Within LDA, MnFeCo3Pt3 (space group Pmmm) is found to have a spin polarization around the Fermi energy of 18.40 % and a maximum spin magnetic moment on a single atom of 2.713 μ_B. Within SevenNet-0 (machine-learned potential), TiSnSi2O8 (space group Immm) is found to have an incompressibility of 231 GPa. ordered Rb0.6Na0.4Br (space group I4/mmm) (+4.5% biaxial strain in the (001) plane) was studied in r2SCAN+D3(BJ), where its computed minimum direct band gap equals 4.423 eV. Within PBEsol, Ta2CrSi6 (space group C222) is found to have a DOS near EF (about ±0.2 eV) of 0.396 states/eV per atom. Within PBE, CoFe (space group Pm-3m) is found to have an elastic constant C12 of 155.1 GPa, an elastic constant C44 of 133.6 GPa, a maximum spin magnetic moment on a single atom of 2.806 μ_B, a Voigt-Reuss-Hill Poisson ratio ν_VRH of 0.290, a polycrystalline P-wave velocity of 6.192 km/s and a polycrystalline transverse sound velocity of 3.368 km/s. Experiment gives CoFe (Pm-3m) an ordered moment of 2.9 μB (for Fe). Within SevenNet-0 (machine-learned potential), SnSi2O6 (space group C2) is found to have an E_form of -2.34 eV per atom. Within PBEsol, FePt2Ni (space group P4/mmm) (+2% uniaxial strain along [001]) is found to have a magnetization M of 1.17 Bohr magnetons per atom. zinc blende aluminum phosphide (space group F-43m) was studied in RPBE, where its Hill shear modulus equals 47.21 GPa, its E_Hill equals 118.1 GPa, its elastic constant C11 equals 122.6 GPa, its elastic constant C12 equals 57.44 GPa and its elastic constant C44 equals 60.55 GPa. Within PBEsol, SrPbZr2O6 (space group Pmm2) (remark: doubtful) is found to have an electron band mass of 1.28 mₑ. InAlO3 (space group P6_3/mmc) (at 1.5 GPa) was studied in PBEsol (remark: without LO-TO splitting), where its maximum zone-center phonon frequency (no LO-TO splitting) equals 769 cm⁻¹. WTiV2O8 (space group P2/m) (+1.5% uniaxial strain along [001]) was studied in PBE, where its maximum first-shell bond length around tungsten equals 2.018 Å and its mean strain normal to the load axis equals -0.544 %. Pb3HgS4 (space group P3m1) was studied in r2SCAN, where its crystal density equals 6.070 g cm⁻³, its average distance from each atom to its closest neighbor equals 2.701 Å, its lattice constant a equals 4.185 Å, its c equals 17.14 Å and its average Pb-site bond length (4 nearest neighbors) equals 2.878 Å. Within rigid-ion Morse (force field), MgZnO2 (space group P4/mmm) (+3% biaxial strain in the (001) plane, other dimensions held) is found to have an energy difference ΔE with respect to the unstrained lattice of 19.09 meV per atom and an average in-plane stress (tensile positive) of 9.946 GPa. erniggliite (Tl2As2SnS6) (+1.5% uniaxial strain along [0001]) was studied in PBE, where its mean strain normal to the load axis equals -0.142 %. rock-salt ZnTe (space group Fm-3m) was studied in PBEsol, where its DOS near EF (about ±0.2 eV) equals 0.488 states/eV per atom and its mean Fermi velocity ⟨vF⟩ equals 6.764 10⁵ m/s. Within PBE, La2LuAlO6 (space group P-6m2) is found to have a computed minimum direct band gap of 3.470 eV. Within PET-OMAD-S+D3(BJ) (machine-learned potential), rhombohedral antimony selenide (space group R-3m) (remark: without LO-TO splitting) is found to have a maximum zone-center phonon frequency (no LO-TO splitting) of 205 cm⁻¹. When Sb2Se3 (orthorhombic Pbnm, Pnma) is measured, the highest zone-centre phonon is 213.3 cm⁻¹ (single crystal, Raman spectroscopy). Within LDA, manganese telluride (space group P6_3/mmc) (+1% uniaxial strain along [11-20]) (remark: not the ground state) is found to have a DOS near EF (about ±0.2 eV) of 1.264 states/eV per atom, a mean Fermi velocity ⟨vF⟩ of 2.749 10⁵ m/s, a spin polarization around the Fermi energy of -48.34 % and a maximum spin magnetic moment on a single atom of 3.176 μ_B. In experiments on MnTe (P63/mmc), the ordered moment is 4.62 μB (for Mn, at 2 K, by neutron diffraction, on a single crystal). Within BKS (force field), SiO2 (space group C2221) is found to have a volume per atom of 14.8 Å^3/atom. Experimentally, it has a volume of 15.08 Å³/atom (diffraction). Within PET-OMat-S (machine-learned potential), HfZrNiAl (space group F-43m) is found to have an elastic constant C11 of 102.6 GPa, an elastic constant C12 of 104.5 GPa and an elastic constant C44 of -31.33 GPa. Within r2SCAN+rVV10, NbMn2Al (space group Fm-3m) (spins ferromagnetic) is found to have a magnetization M of 1.06 Bohr magnetons per atom. Within PBE, titanium orthosilicate (space group Cmmm) is found to have a reciprocal of the direction-averaged inverse hole effective mass of 1.899 mₑ, a Hill shear modulus of 144.5 GPa and an E_Hill of 359.9 GPa. PtNiGe2 (space group Pmn21) (-2% uniaxial strain along [010]) was studied in PBEsol, where its lattice constant a equals 3.649 Å, its lattice parameter b equals 5.385 Å, its c equals 5.974 Å, its crystal density equals 11.29 g cm⁻³, its average distance from each atom to its closest neighbor equals 2.417 Å and its shortest Pt–neighbor distance in the first coordination shell equals 2.401 Å. Si5C3Ge2 (space group Cm) (+3.6% uniaxial strain along [001], other dimensions held) was studied in PBE+D3, where its computed band gap equals 0.00 eV.